Computed values

SbP, atomically thin sheet
functional: DFT (PBE)
remark: doubtful
E_vac − E_CBM: 3.82 eV

iridium platinum silicide (IrPtSi2) [P21/m], biaxial ε∥ = +1.5%, (001) plane
functional: revTPSS
DOS near EF (about ±0.2 eV): 0.144 states/eV per atom

CsCl-type KI
functional: DFT (PBE)
bulk modulus B: 12 GPa
observed: bulk modulus = 24.2 GPa (8-coordinate, high-pressure phase)

cesium silver gallium chloride (Cs2AgGaCl6) [P-3m1]
functional: PBE+D3(BJ)
electron effective mass m*: 0.71 mₑ

Ni2Co5SiGe3 [P-6m2], under 9 GPa
functional: PET-OMat-S (machine-learned potential)
cell volume per atom: 11.5 Å³ per atom

Bi2InSbSe6 [R3m]
functional: PBE+D3(BJ)
ρ_calc: 6.980 g/cm³
average nearest-neighbor distance: 2.833 Å
a-axis length: 4.071 Å
unit-cell edge length c: 56.11 Å
first-shell ⟨d⟩ at the Se site: 2.906 Å

Ge5Si7 [P3m1]
functional: DFT (PBE)
cell volume per atom: 21.8 Å³ per atom

ScCu2GaO4 [P-3m1]
functional: DFT (PBE)
formation energy from the elements: -1.81 eV per atom

lead hafnium tin oxide (Pb2HfSnO6) [I4mm]
functional: r2SCAN meta-GGA
cell volume per atom: 13.9 Å³ per atom

ordered Si0.5Ge0.5 [R-3m], biaxial ε∥ = +3%, (10-10) plane
functional: PET-OMat-S (machine-learned potential)
remark: without LO-TO splitting
highest-frequency Γ mode without LO–TO splitting: 458 cm^-1
observed: Si0.5Ge0.5 (diamond-type random alloy, Fd-3m): highest zone-centre phonon = 490 cm⁻¹ (film, 300 K, Raman scattering)

HgZnSeTe [R3m]
functional: PET-OMat-S (machine-learned potential)
lowest optical phonon frequency at Γ (imaginary shown as negative): 30.53 cm^-1

Pt [Fm-3m]
functional: r2SCAN meta-GGA
DOS near EF (about ±0.2 eV): 1.774 states/eV per atom
avg. Fermi velocity vF: 4.274 10⁵ m/s

MoWSeTe3 [P3m1], biaxial ε∥ = -1%, (0001) plane
functional: rev-vdW-DF2
cell volume per atom: 23.7 Å³ per atom

strontium calcium titanium oxide (SrCaTi2O6) [P4/mmm]
functional: DFT-LDA
theoretical energy gap: 1.75 eV

lanthanum lutetium aluminum oxide (LaLuAl2O6) [R32], biaxial ε∥ = +2.4%, (0001) plane
functional: r2SCAN meta-GGA
electron effective mass m*: 1.78 mₑ

tantalum molybdenum carbide (TaMoC2) [P-6m2]
functional: PET-OMat-S (machine-learned potential)
GH: 80.76 GPa
Hill Young's modulus EH: 217.9 GPa
C11: 330.1 GPa
C12: 260.0 GPa
C13: 105.9 GPa
C33: 569.0 GPa